Simulation summary

According to PBE, Sr$_{2}$Li$_{2}$PAs (space group Pmm2, No. 25) has a lowest optical-branch frequency at the BZ center (negative for an imaginary mode) of 69.37 cm⁻¹.
At the PBE+D3(BJ) level, SnCdO$_{2}$ (space group P4mm, No. 99) (at 2 gigapascals) shows a cell length a of 3.905 Å, a c of 4.173 Å, a density of 6.868 g/cm3, an average nearest-neighbor distance of 2.195 Å, a shortest bond length from O to its first coordination sphere of 2.183 Å and a maximum first-shell bond length around oxygen of 2.231 Å.
At the r2SCAN level, In$_{3}$AuAs$_{2}$Se$_{2}$ (space group P-4m2, No. 115) shows an atomic volume of 28.1 Å³/atom.
According to PBEsol, a 2D form of ScSbSeTe$_{2}$ (remark: doubtful) has an ionization energy of 5.68 eV.
According to PBEsol, MnSe (space group P6$_{3}$/mmc, No. 194) (at 16 gigapascals) (remark: not the ground state) has a lowest optical-branch frequency at the BZ center (negative for an imaginary mode) of 199.9 cm⁻¹.
At the PBE level, NiFe$_{2}$ (space group I4/mmm, No. 139) shows a density of states within about 0.2 eV of the Fermi energy of 0.751 states/eV per atom, an average Fermi velocity of 3.795 10⁵ m/s, a spin polarization near the Fermi level of -33.92 % and a maximum local spin moment of 2.481 Bohr magnetons.
At the HSE06@PBE level, BeCl$_{2}$ (space group P-3m1, No. 164) (+1.6% strain along [1-100], no Poisson relaxation) shows a computed direct gap E$_{g}$,dir of 7.650 eV.
At the PET-OMAD-S (machine-learned potential) level, CuPt-ordered GaInP$_{2}$ (space group R3m, No. 160) (biaxially strained by -2% in the (0001) plane) (remark: without LO-TO splitting) shows a maximum zone-center phonon frequency (no LO-TO splitting) of 354 cm⁻¹. Measurements on unstrained GaInP2 (alloy, F-43m) find a highest zone-centre phonon of 372 cm⁻¹ (infrared transmission).
At the PBEsol+U level, HoFe2Sn2 (space group I4/mmm) shows a density of states within about 0.2 eV of the Fermi energy of 0.702 states/eV per atom, a spin polarization near the Fermi level of -28.45 % and a maximum local spin moment of 4.087 Bohr magnetons.
At the PBEsol level, Sb$_{3}$N$_{5}$ (space group Cmcm, No. 63) (uniaxially strained by +1.2% along [001]) (remark: doubtful: the gap is so narrow that the bands may be inverted) shows a m$_{e}$* of 0.09 m0.
According to r2SCAN, PtHf$_{4}$C$_{4}$Sn (space group P3m1, No. 156) has a formation energy from the elements of -0.35 eV per atom.
At the GFN1-xTB (tight binding) level, Ga$_{3}$AlO$_{6}$ (space group R3, No. 146) (biaxially strained by +1% in the (0001) plane) shows an atomic volume of 10.5 Å³/atom.
According to PBEsol, PdFeAs$_{2}$Se$_{2}$ (space group P2$_{1}$, No. 4) (at 5 gigapascals) (remark: doubtful) has a m$_{e}$* of 1.02 m0.
According to MACE-MPA-0 (machine-learned potential), Pd2Ni2SiGe3 (space group Pm) (+3% uniaxial strain along [100]) has an atomic volume of 14.7 Å³/atom.
At the PBE level, YSi$_{2}$TaO$_{8}$ (space group I-4m2, No. 119) shows a cell length a of 6.727 Å, a c of 5.987 Å, a density of 5.565 g/cm3, an average nearest-neighbor distance of 1.732 Å, a shortest bond length from Ta to its first coordination sphere of 2.113 Å and a maximum first-shell bond length around tantalum of 2.185 Å.
At the PET-OMat-S (machine-learned potential) level, MoWTa$_{2}$P$_{4}$ (space group P3m1, No. 156) shows a lowest optical-branch frequency at the BZ center (negative for an imaginary mode) of 95.01 cm⁻¹.
According to PBE+D3(BJ), BiLiI$_{4}$ (space group Imma, No. 74) (+1% biaxial strain parallel to (001), zero out-of-plane strain) has a m$_{e}$* of 0.39 m0.
According to LDA, CdZnSn2O6 (space group R3) (-0.8% biaxial strain in the (0001) plane) has a directionally averaged hole effective mass (harmonic mean) of 2.544 m0.
According to PBE, Os$_{2}$P$_{3}$C (space group Pmn2$_{1}$, No. 31) (at 8 gigapascals) has a density of 9.907 g/cm3, an average nearest-neighbor distance of 2.115 Å and an average distance from the P site to its 3 nearest neighbors of 2.168 Å.
At the SevenNet-l3i5 (machine-learned potential) level, Ni$_{3}$SSe$_{2}$ (space group P3m1, No. 156) shows a G$_{H}$ of 10.27 GPa, a Young's modulus (Voigt–Reuss–Hill average) of 29.38 GPa, a C11 of 99.09 GPa, a C12 of 85.89 GPa, a C13 of 50.27 GPa and a C33 of 80.14 GPa.
At the TPSS level, In3Ag5O4 (space group Pm) (remark: doubtful: it includes the strain energy of another functional's geometry) shows a formation energy from the elements of -0.28 eV per atom.
At the PBE level, NiIrRu$_{2}$ (space group Pmm2, No. 25) (uniaxially strained by +1% along [100]) shows an atomic volume of 13.4 Å³/atom.
At the SevenNet-0 (machine-learned potential) level, TaYO$_{4}$ (space group Pmn2$_{1}$, No. 31) shows a lowest optical-branch frequency at the BZ center (negative for an imaginary mode) of 20.62 cm⁻¹.
At the HSE06 level, Au$_{6}$Cs$_{4}$S$_{5}$ (space group P31m, No. 157) shows a computed energy gap of 3.20 eV.